Calculated properties

We ran vdW-DF-cx on WO3 (space group Cmcm) (+0.8% biaxial strain in the (010) plane) (remark: doubtful) and found that its mh* (harmonic average over directions) is 1.587 m_0.
We ran DFT-PBE on TiTaO4 (space group I-4m2) (+2% uniaxial strain along [100]) and found that its lattice parameter c is 9.779 angstrom, its crystal density is 6.379 g/cm³, its nearest-neighbor distance averaged over all atoms is 1.994 angstrom, its shortest O–neighbor distance in the first coordination shell is 1.975 angstrom, its longest O–neighbour distance in the first coordination sphere is 2.126 angstrom and its average strain perpendicular to the loading direction is -1.061 %.
We ran DFT-r2SCAN on InP (space group I4/mcm) and found that its ΔEf is 0.23 eV/atom. Experiment gives InP (F-43m) a formation enthalpy of -75 kJ/mol (298 K, thermochemical tables).
We ran DFT-PBE on TaNbSe5 (space group Pmm2) and found that its density of states within about 0.4 eV of the Fermi energy is 0.468 states/eV per atom.
When Cu3Au-type La3In is calculated with MACE-MPA-0 (machine-learned potential) (remark: without LO-TO splitting), the highest Γ-point phonon frequency is 87 1/cm.
When SrRuO3 (space group I4/mcm) (+1.6% biaxial strain in the (001) plane) is calculated with MACE-MPA-0 (machine-learned potential), the volume per atom is 12.7 Å³/atom. As measured, unstrained SrRuO3 (Pnma) has a volume of 12.08 Å³/atom (diffraction).
When quartz-type GeO2 is calculated with DFT-PBEsol, the effective mass of electrons is 0.40 m_0.
When CuInBr4 (space group C2/m) (at 2 GPa) is calculated with GLLB-SC, the calculated lowest direct bandgap is 2.174 eV.
We ran rev-vdW-DF2 on FeI2 (space group P-3m1) (+3% biaxial strain in the (0001) plane) and found that its volume per atom is 31.2 Å³/atom.
We ran DFT-PBEsol on Ti2Ta2NbCo5 (space group P4/mmm) (+1.5% biaxial strain in the (110) plane) and found that its volume per atom is 13.3 Å³/atom.
We ran DFT-PBE on MoCu (space group P4/nmm) and found that its volume per atom is 14.2 Å³/atom.
When Ti2PtZn (space group P4mm) is calculated with MACE-MPA-0 (machine-learned potential), the ΔEf is -0.52 eV/atom.
When cubic LaAlO3 (space group Pm-3m) (-0.75% biaxial strain in the (001) plane) is calculated with GW (G0W0@PBE), the calculated lowest direct bandgap is 4.720 eV. As measured, unstrained LaAlO3 (perovskite, R-3c) has a band gap of 5.6 eV.
When ordered Ta0.25Nb0.75Se2 (space group P2/m) (+1.5% biaxial strain in the (100) plane) is calculated with DFT-PBE, the calculated band gap Eg is 0.00 eV.
When Fe2CoPd2Ni3 (space group C2/m) (+1.6% biaxial strain in the (010) plane) is calculated with DFT-PBEsol, the density of states within about 0.2 eV of the Fermi energy is 0.747 states/eV per atom, the DOS spin polarization near EF is -62.66 %, the maximum atom-resolved spin moment is 2.974 Bohr magnetons and the strain energy per atom is 7.589 meV atom⁻¹.
When In4P2AsSb (space group P-4m2) is calculated with PBE+D4, the elastic stiffness constant C44 is 33.63 GPa, the νH is 0.302, the Vickers hardness (empirical model) is 3.785 GPa, the longitudinal wave speed cL in a polycrystal is 4.133 km/s, the transverse elastic wave velocity in the polycrystal is 2.200 km/s and the Debye temperature ΘD from the average sound velocity is 238.8 K.
When Pb3Hg3S2Se4 (space group P4mm) is calculated with WC (remark: doubtful), the density of states within about 0.4 eV of the Fermi energy is 0.176 states/eV per atom.
When KSbSe2 (space group P2/c) is calculated with DFT-PBE, the mh* (harmonic average over directions) is 1.406 m_0.
When LiFe6Ga4 (space group R-3m) (-1.5% biaxial strain in the (0001) plane) is calculated with DFT-PBEsol, the out-of-plane strain normal to (0001) is 0.602 %.
We ran DFT-PBEsol on Rb2YAuCl6 (space group Fm-3m) and found that its calculated lowest direct bandgap is 2.393 eV.
We ran SevenNet-l3i5 (machine-learned potential) on Pb3ZrO5 (space group I4/mcm) (at 3 GPa) and found that its volume per atom is 16.3 Å³/atom.
When Co2Cu3Al3 (space group P-6m2) is calculated with SevenNet-l3i5 (machine-learned potential), the volume per atom is 13.1 Å³/atom.
We ran PW91 on nickeline (NiAs) (space group P63/mmc) and found that its volume per atom is 14.8 Å³/atom. Measurements on NiAs (P63/mmc) find a volume of 14.07 Å³/atom (diffraction).
When ordered Ge2.5Sn0.5N4 (space group I-4) is calculated with PET-MAD-S 1.6 (machine-learned potential), the bulk modulus is 187 GPa.